First-principles data

formula	space group	theory	remark	result	expt.
inverse spinel cobalt ferrite	Imma	PBE+D3	D3 may have made this false	formation energy -1.19 eV/atom	CoFe2O4 (cubic, Fd-3m): formation enthalpy -1088.7 kJ/mol (298 K)
Ba5 In4 S7 Te4	Imm2	vdW-DF-cx	-	lattice constant a 4.372 Å; lattice constant b 38.775 Å; lattice constant c 7.294 Å	a = 4.376, b = 39.11, c = 7.345 Å (293 K, diffraction, on the paper's own axes)
orthorhombic silicon disulfide	-	PBEsol	-	lattice constant a 6.041 Å; lattice constant b 9.373 Å; lattice constant c 5.545 Å	a = 5.564 Å (structure determination, on the paper's own axes)
VAu2	Cmcm	vdW-DF-cx	-	volume 16.0 Å³/atom	volume 15.93 Å³/atom (diffraction)